{"formula": "FeLiO8S2", "sg": "C2/m, #12", "case": "2 GPa", "xc": "DFT-PBEsol", "volume [Å³/atom]": 10.7}
{"formula": "ordered NbS1.5Se0.5", "sg": "P3m1, #156", "case": "(0001) plane strained biaxially by -1%", "xc": "GFN1-xTB (tight binding)", "volume [Å³/atom]": 16.2}
{"formula": "GeNiPtSi", "sg": "Pmc2_1, #26", "xc": "DFT-PBE", "volume [Å³/atom]": 14.7}
{"formula": "B2 AlCo", "sg": "Pm-3m, #221", "xc": "PET-MAD-S 1.6 (machine-learned potential)", "volume [Å³/atom]": 11.2}
{"formula": "Al2O6TiY", "sg": "I-42m, #121", "xc": "DFT-r2SCAN", "volume [Å³/atom]": 9.6}
{"formula": "HfSi4Ta2Zr", "sg": "Pmm2, #25", "case": "(001) plane strained biaxially by +2%", "xc": "SevenNet-l3i5 (machine-learned potential)", "remark": "doubtful: it relaxed to a cell whose proportions differ from the given one's by over 8%", "volume [Å³/atom]": 18.0}
{"formula": "InSb", "experimental value": "volume = 33.98 Å³/atom (diffraction)", "xc": "revTPSS", "volume [Å³/atom]": 35.1}
{"formula": "Al6AsP5", "sg": "P-4m2, #115", "case": "3 GPa", "xc": "PET-OMat-S (machine-learned potential)", "volume [Å³/atom]": 20.6}
{"formula": "Bi2O6W", "sg": "Cmce, #64", "experimental value": "Bi2O6W (Pca21): volume = 13.55 Å³/atom (diffraction)", "xc": "PET-MAD-S 1.6 (machine-learned potential)", "volume [Å³/atom]": 13.5}
{"formula": "Al4CuNbRuTi", "sg": "P-4m2, #115", "case": "-1.5% [100] uniaxial strain", "xc": "DFT-PBE", "volume [Å³/atom]": 15.2}
{"formula": "cuprostibite (Cu2Sb)", "case": "(001) plane strained biaxially by -0.75%", "experimental value": "unstrained Cu2Sb (P4/nmm): volume = 16.28 Å³/atom (diffraction)", "xc": "PET-OMAD-S (machine-learned potential)", "volume [Å³/atom]": 15.6}
{"formula": "TlLi2CuS2", "sg": "P-6m2", "xc": "PET-OMAD-S (machine-learned potential)", "volume [Å³/atom]": 18.0}
{"formula": "Sb", "sg": "Pm-3m, #221", "case": "0.5 GPa", "experimental value": "Sb (Pm-3m) at ambient pressure: volume = 31.55 Å³/atom (diffraction)", "xc": "WC", "volume [Å³/atom]": 28.5}
{"formula": "MoVC2", "sg": "P-3m1", "xc": "SevenNet-0 (machine-learned potential)", "volume [Å³/atom]": 9.8}
{"formula": "Ba2Hf2O5S", "sg": "Pmmm, #47", "xc": "PET-OMat-S (machine-learned potential)", "volume [Å³/atom]": 16.7}
{"formula": "CsRbF2", "sg": "R-3m", "xc": "r²SCAN+D3(BJ)", "volume [Å³/atom]": 24.4}